{"compound": "CuGaOS", "space_group": "P21/c", "system": "(110) surface plane, 8.9 Å film", "method": "rMS-RPBEl", "calculated band-gap energy [eV]": 1.27}
{"compound": "K2Sb2STe2Se", "space_group": "P1", "method": "HSE06", "mean Te–neighbor distance (2 nearest neighbors) [Å]": 2.949}
{"compound": "KNa3Nb4O12", "space_group": "Im-3m", "method": "r²SCAN", "remark": "doubtful", "mh* (harmonic average over directions) [mₑ]": 1.556}
{"compound": "Cr3N", "space_group": "P312", "system": "neutral Cr-on-N antisite, 24-atom cell, N-rich", "method": "r2SCAN+rVV10", "remark": "doubtful: it includes the strain energy of another functional's geometry", "ΔEf [eV]": 5.82}
{"compound": "UCu2As2", "space_group": "P-3m1", "system": "gold replacing copper (Au_Cu), 1 in 12", "method": "PBEsol", "DOS within ~0.4 eV of EF [states/eV per atom]": 1.038, "spin polarisation in the vicinity of the Fermi level [%]": 91.29, "net spin magnetization integrated over the cell [μB]": 12, "max. atomic spin moment ms [μB]": 1.832}
{"compound": "BaZn2AsSb", "space_group": "P4/nmm", "method": "PET-OMAD-S (machine-learned potential)", "lowest zone-centre optic mode frequency (negative when imaginary) [1/cm]": 56.45}
{"compound": "Zr2Ag3", "space_group": "P4/nmm", "method": "PET-OMat-S (machine-learned potential)", "bulk modulus K [GPa]": 104}
{"compound": "MgCdSSe", "space_group": "Pmn21", "system": "(110) surface, 10.8 Å film", "method": "sX-LDA", "calculated smallest valence-to-conduction band gap at the same k-point [eV]": 2.573}
{"compound": "U3Ga5", "space_group": "Cmmm", "system": "germanium replacing gallium (Ge_Ga) (site 2 of 3), 20% Ge", "method": "BEEF-vdW", "DOS within ~0.4 eV of EF [states/eV per atom]": 1.742}
{"compound": "CaSnO3", "space_group": "R-3", "method": "HISS", "calculated largest energy gap near the Fermi level [eV]": 5.995, "calculated E_gap (HOMO-LUMO) [eV]": 5.995, "observed": "band gap = 4.4 eV (powder, optical absorption)"}
{"compound": "Ti2VAu", "space_group": "P4/mmm", "method": "HSE06", "DOS within ~0.4 eV of EF [states/eV per atom]": 0.797}
{"compound": "AuAgSn2", "space_group": "P21/m", "system": "(001) surface plane, 21.1 Å film", "method": "r²SCAN", "workfunction [eV]": 4.21}
{"compound": "In3Ga2Te5", "space_group": "C2/m", "method": "r²SCAN", "DOS within ~0.4 eV of EF [states/eV per atom]": 0.401}
{"compound": "Sr4GaSi3", "space_group": "Pmm2", "system": "Sn substituting for Ga, 1 in 4", "method": "PET-OMat-S (machine-learned potential)", "substitutional energy [eV]": -0.36}
{"compound": "FeCoSb4", "space_group": "P2/m", "method": "PBEsol", "DOS within ~0.2 eV of EF [states/eV per atom]": 0.525, "spin polarisation in the vicinity of the Fermi level [%]": 1.16, "max. atomic spin moment ms [μB]": 0.555}
{"compound": "LaIrAl2", "space_group": "R3m", "system": "Ni substituting for Ir, 1 in 16", "method": "vdW-DF2", "DOS within ~0.4 eV of EF [states/eV per atom]": 0.682}
{"compound": "Mn3Sn2", "system": "(10-11)-cut slab, about 9 Å thick, with Si for the outermost Sn", "method": "HSE06", "calculated band-gap energy [eV]": 0.00}
{"compound": "In3Bi3TeSe5", "space_group": "Cm", "method": "LDA", "remark": "doubtful: it includes the strain energy of another functional's geometry", "excess enthalpy over a mechanical mixture of R3m InBiTe2 and R3m InBiSe2 [meV atom⁻¹]": 8.788}
{"compound": "Ti2Sn3S6Se4", "space_group": "P-1", "method": "r2SCAN+D3(BJ)", "DOS within ~0.4 eV of EF [states/eV per atom]": 0.149}
{"compound": "MgHg2S3", "space_group": "Cmc21", "system": "(100) surface, 6.1 Å film", "method": "HSE12", "conduction band minimum below the vacuum level [eV]": 3.57}
{"compound": "VCr5", "space_group": "Cmmm", "method": "PBEsol", "volume [Å^3/atom]": 11.4}
{"compound": "δ-Al3Ni2", "system": "zirconium replacing aluminum (Zr_Al) (6-fold site), 1 in 18", "method": "r²SCAN", "substitutional energy [eV]": 1.40}
{"compound": "CsNaTiO3", "space_group": "Cmcm", "system": "sulfur replacing oxygen (S_O) (6-fold site), 1 in 18", "method": "r²SCAN", "remark": "doubtful: it relaxed to a cell whose proportions differ from the given one's by over 8%", "substitutional energy [eV]": 2.91}
{"compound": "SrZrSe3", "space_group": "Pnma", "system": "(010) surface plane, 5.9 Å film", "method": "N12", "valence band maximum below the vacuum level [eV]": 5.56}